Computed values

* orthorhombic mercury indium sulfide [Pmm2]: DFT-r2SCAN volume 26.2 Å³ per atom [measured: HgIn2S4 (Fd-3m): volume = 22.57 Å³/atom (diffraction)]
* monoclinic BiZnO2Cl [P21/m]: r2SCAN+D4 volume 18.1 Å³ per atom
* BeAlB [F-43m]: DFT-r2SCAN volume 10.1 Å³ per atom
* orthorhombic TbNi2B5C [Imm2]: DFT-r2SCAN volume 8.9 Å³ per atom
* monoclinic NiPdO4 [P2/c]: r2SCAN+rVV10 volume 10.6 Å³ per atom
* rhombohedral HgSnCl6 [R-3]: r2SCAN+rVV10 volume 24.7 Å³ per atom
* tetragonal CsIrPtSb2 [I-4m2]: r2SCAN+rVV10 volume 27.2 Å³ per atom
* monoclinic Ho2LuNi2 [C2/m]: DFT-r2SCAN volume 21.4 Å³ per atom
* tetragonal LaThPa8 [P4/nmm]: DFT-r2SCAN volume 26.7 Å³ per atom
* PbMgTeO6 [P312]: DFT-r2SCAN volume 11.8 Å³ per atom
* tetragonal BaSrO2 [P4/nmm]: DFT-r2SCAN volume 19.3 Å³ per atom
* trigonal CaAl2Si2 [P-3m1]: DFT-r2SCAN volume 21.1 Å³ per atom [measured: volume = 21.11 Å³/atom (diffraction)]